First-principles data

full-Heusler SnHfRu<sub>2</sub> / SCAN / a-axis lattice constant 6.373 Å
C14 YOs2 [P63/mmc] / revPBE+D3 / net magnetization 0.00 Bohr magnetons per atom
M-fergusonite samarium orthoniobate / HSE06 / a-axis lattice constant 7.180 Å / unit cell dimension b 11.199 Å / lattice constant c 5.134 Å / β 131.50 deg; vs observed: b = 11.18 Å (powder XRD, on the paper's own axes)
MoPt2-type Pt<sub>2</sub>V [Immm, No. 71] / GGA-PBE / ΔH<sub>f</sub> -0.56 eV atom⁻¹; vs observed: formation enthalpy -111.6 kJ/mol (direct synthesis calorimetry at 1473 K)
rocksalt europium monotelluride / vdW-DF-cx (remark: without LO-TO splitting) / highest optical phonon frequency at Γ 123 cm^-1; vs observed: EuTe (Fm-3m): highest zone-centre phonon 109.5 cm⁻¹ (film, 5 K, far-infrared transmission)
CdCl2-type cobaltous chloride [R-3m, No. 166] / RPBE (remark: it relaxed far from the starting structure) / electronic part of the relative permittivity (ε<sub>el</sub>) 3.88
CsCl-type thallium monobromide [Pm-3m, No. 221] / B3LYP (remark: of the electrons alone, at long wavelengths) / refractive index n 2.16 / n<sub>max</sub> − n<sub>min</sub> 0.000; vs observed: refractive index 2.302 (extrapolated to infinite wavelength)
Mn3Sn [P63/mmc] / SCAN / atomic volume 15.9 Å^3/atom; vs observed: volume 15.77 Å³/atom (diffraction)
orthorhombic diantimony triselenide / PBE0 / Debye characteristic temperature 141 K; vs observed: Debye temperature 240 K (orthorhombic)
marokite (Mn<sub>2</sub>CaO<sub>4</sub>) / PBE+U / ΔH<sub>f</sub> -2.38 eV atom⁻¹
pyrope (Al<sub>2</sub>Mg<sub>3</sub>Si<sub>3</sub>O<sub>12</sub>) / LAK (remark: without LO-TO splitting) / highest optical phonon frequency at Γ 1071 cm^-1
Fe<sub>2</sub>Ca<sub>3</sub>Si<sub>3</sub>O<sub>12</sub> [Ia-3d, No. 230] / r²SCAN0 / ΔH<sub>f</sub> -3.04 eV atom⁻¹; vs observed: formation enthalpy -5758.9 kJ/mol, or -2.9843 eV/atom (andradite, 298 K)